## Ba4CaAu2O8 [No. 139]
hybrid DFT (HSE06) results
calculated lowest direct bandgap: 2.56 eV
calculated band gap with SOC: 2.59 eV

## AgCdGaTe3 [No. 20]
hybrid DFT (HSE06) results
calculated lowest direct bandgap: 1.23 eV
calculated band gap with SOC: 0.98 eV

## NaCuTe [No. 129]
hybrid DFT (HSE06) results
calculated lowest direct bandgap: 1.64 eV
density: 5.17 g cm⁻³
signed distance to the hull of all other phases (positive above): 8 meV atom⁻¹

## cubic perovskite barium titanium oxide
hybrid DFT (HSE06) results
calculated lowest direct bandgap: 3.33 eV
calculated band gap with SOC: 3.24 eV
density: 6.16 g cm⁻³
signed distance to the hull of all other phases (positive above): 12 meV atom⁻¹
expt.: band gap 3.41 eV (thermal gap from high-temperature equilibrium conductivity (above 600 C), conductivity minimum vs PO2), density 6 g/cm³ (cubic perovskite)

## zircon scandium vanadate
hybrid DFT (HSE06) results
calculated lowest direct bandgap: 4.25 eV
density: 3.79 g cm⁻³
signed distance to the hull of all other phases (positive above): -18 meV atom⁻¹
expt.: optical gap 3.49 eV (77 K, lowest band of the luminescence excitation spectrum), density 3600 kg/m³

## CdAl4As4Se [No. 160]
HSE06+D3 results
calculated lowest direct bandgap: 2.59 eV
calculated band gap with SOC: 2.07 eV
density: 4.32 g cm⁻³
signed distance to the hull of all other phases (positive above): 10 meV atom⁻¹

## Cd3SiO5 [P4/nmm]
DFT (r2SCAN) results
calculated lowest direct bandgap: 1.56 eV

## BaHf4N6 [No. 63]
hybrid DFT (HSE06) results
calculated lowest direct bandgap: 1.21 eV
calculated band gap with SOC: 1.20 eV